Simulation summary

| compound | symmetry | case | method | remark | result | measured |
|---|---|---|---|---|---|---|
| Co<sub>21</sub>Mn<sub>2</sub>B<sub>6</sub> | Fm-3m, #225 | at 6 GPa | DFT-PBEsol | - | electronic DOS in a window of about ±0.4 eV centered on the Fermi energy 1.216 states/eV per atom; spin polarisation in the vicinity of the Fermi level -14.82 %; largest on-site spin moment 2.155 Bohr magnetons | - |
| ErMoO4 | I41/amd | - | DFT-PBEsol | - | electronic DOS in a window of about ±0.4 eV centered on the Fermi energy 1.341 states/eV per atom; spin polarisation in the vicinity of the Fermi level -67.41 %; largest on-site spin moment 2.432 Bohr magnetons | - |
| ordered GaSb<sub>0.5</sub>As<sub>0.5</sub> | Cm, #8 | - | DFT-PBEsol | - | electronic DOS in a window of about ±0.4 eV centered on the Fermi energy 0.059 states/eV per atom | - |
| Ni<sub>2</sub>Co<sub>2</sub>RuSi<sub>10</sub> | R3m, #160 | - | vdW-DF-C09 | - | electronic DOS in a window of about ±0.4 eV centered on the Fermi energy 0.275 states/eV per atom | - |
| Cu2VGaO4 | P-6m2 | on the lattice of Cu2AlGaO4 | DFT-r2SCAN | - | electronic DOS in a window of about ±0.4 eV centered on the Fermi energy 0.269 states/eV per atom; spin polarisation in the vicinity of the Fermi level 99.85 %; largest on-site spin moment 1.588 Bohr magnetons | - |
| Li<sub>3</sub>Pt<sub>3</sub>Ca<sub>5</sub>Sr | Cm, #8 | at 2 GPa | DFT-r2SCAN | doubtful: the average over energy may be far from the value at the Fermi level itself, and can even change the other way | electronic DOS in a window of about ±0.4 eV centered on the Fermi energy 0.519 states/eV per atom | - |
| SnW<sub>2</sub>TaS<sub>8</sub> | P3m1, #156 | +1% uniaxial deformation along [11-20] | DFT (LDA) | - | electronic DOS in a window of about ±0.4 eV centered on the Fermi energy 0.225 states/eV per atom | - |
| SnY<sub>4</sub>PTe<sub>2</sub> | Imma, #74 | ordering with C2/m symmetry, 62% of pairs unlike | DFT (LDA) | - | electronic DOS in a window of about ±0.4 eV centered on the Fermi energy 0.296 states/eV per atom | - |
| CuPd<sub>6</sub>Nb | Amm2, #38 | +2% isotropic strain within the (010) plane | DFT-HSE06 | - | electronic DOS in a window of about ±0.4 eV centered on the Fermi energy 0.471 states/eV per atom; E<sub>strain</sub> 10.86 meV atom⁻¹; average in-plane stress (tensile positive) 5.723 GPa | - |
| Au<sub>5</sub>Ag<sub>5</sub>Pt<sub>2</sub> | Pmmm, #47 | +2% [010] uniaxial strain, lateral dimensions fixed | DFT-PBEsol | - | electronic DOS in a window of about ±0.4 eV centered on the Fermi energy 0.386 states/eV per atom; E<sub>strain</sub> 3.968 meV atom⁻¹; uniaxial normal stress (compression negative) 3.732 GPa | - |
| Fe<sub>4</sub>La<sub>2</sub>AsPN<sub>2</sub> | Amm2, #38 | non-spin-polarized | DFT-HSE06 | - | electronic DOS in a window of about ±0.4 eV centered on the Fermi energy 0.352 states/eV per atom; energy relative to the ferromagnetically initialized state 1684 meV per Fe atom | - |
| Cu<sub>4</sub>W<sub>3</sub>NbTi<sub>4</sub> | P-1, #2 | - | DFT-r2SCAN | - | electronic DOS in a window of about ±0.4 eV centered on the Fermi energy 0.636 states/eV per atom | - |
| Zn<sub>5</sub>Ag | I4/mcm, #140 | - | DFT-PBEsol | - | electronic DOS in a window of about ±0.4 eV centered on the Fermi energy 0.277 states/eV per atom | - |
| TiCu2Al | Fm-3m | - | DFT-r2SCAN | - | electronic DOS in a window of about ±0.4 eV centered on the Fermi energy 0.426 states/eV per atom | - |
| MoTaN<sub>2</sub> | Pmm2, #25 | ordering with Pmm2 symmetry, 17% of pairs unlike | rev-vdW-DF2 | - | electronic DOS in a window of about ±0.4 eV centered on the Fermi energy 0.354 states/eV per atom | - |
| Pd<sub>8</sub>Pt<sub>4</sub>ScZr<sub>3</sub> | I4/mmm, #139 | - | r2SCAN+SOC | - | electronic DOS in a window of about ±0.4 eV centered on the Fermi energy 0.217 states/eV per atom | - |
| Cd2N | Pbcn | - | DFT-HSE06 | - | electronic DOS in a window of about ±0.4 eV centered on the Fermi energy 0.278 states/eV per atom | - |
| Cu<sub>4</sub>PbCaO<sub>6</sub> | Pmm2, #25 | - | DFT-r2SCAN | - | electronic DOS in a window of about ±0.4 eV centered on the Fermi energy 0.299 states/eV per atom | - |
| Si<sub>5</sub>C | P2/m, #10 | -2.25% isotropic strain within the (001) plane | DFT-r2SCAN | - | electronic DOS in a window of about ±0.4 eV centered on the Fermi energy 0.094 states/eV per atom | - |
| L12 trinickel aluminide | - | - | rMS-RPBEl | - | electronic DOS in a window of about ±0.4 eV centered on the Fermi energy 0.616 states/eV per atom; spin polarisation in the vicinity of the Fermi level -43.22 %; largest on-site spin moment 0.328 Bohr magnetons | ordered moment 0.075 μB (cubic Cu3Au type (L1_2), for Ni, magnetisation) |
| ordered NbPdSi<sub>0.75</sub>Ge<sub>0.25</sub> | Pm, #6 | -1.2% uniaxial deformation along [010] | DFT-PBEsol | - | electronic DOS in a window of about ±0.4 eV centered on the Fermi energy 0.569 states/eV per atom; E<sub>strain</sub> 0.842 meV atom⁻¹; uniaxial normal stress (compression negative) -1.593 GPa | - |
| Pt<sub>9</sub>Cr<sub>2</sub>Ti | P4/mmm, #123 | - | DFT-HSE06 | - | electronic DOS in a window of about ±0.4 eV centered on the Fermi energy 0.576 states/eV per atom; spin polarisation in the vicinity of the Fermi level 18.72 %; largest on-site spin moment 3.426 Bohr magnetons | - |
| Fe5Al2Si | Fmmm | - | DFT-HSE06 | - | electronic DOS in a window of about ±0.4 eV centered on the Fermi energy 0.227 states/eV per atom; largest on-site spin moment 3.155 Bohr magnetons | - |
| Pt<sub>6</sub>CoCr | P4mm, #99 | +2% isotropic strain within the (001) plane | BEEF-vdW | - | electronic DOS in a window of about ±0.4 eV centered on the Fermi energy 1.320 states/eV per atom; largest on-site spin moment 2.877 Bohr magnetons | - |